At the DFT (r2SCAN) level, the (0 1 0) surface of Pb₃SeTe₂ in #59 (slab thickness = 9.5 Å) shows an ionisation energy of 4.68 eV.
According to r2SCAN-L, the (1 1 1) surface of fluorite CeO₂ (slab thickness = 12.5 Å) has an ionisation energy of 6.26 eV. Experiment gives CeO2 (Fm-3m) an ionisation energy of 7.7 eV (film, (111) face, photoelectron spectroscopy).
According to DFT (LDA), a sheet of Ga₃TeSeS in #8 (2L) (remark: doubtful) has an ionisation energy of 5.01 eV.
At the DFT (r2SCAN) level, the (11-20) surface of RaRhF6 in R-3m (11.4 Å film) shows an ionisation energy of 7.25 eV.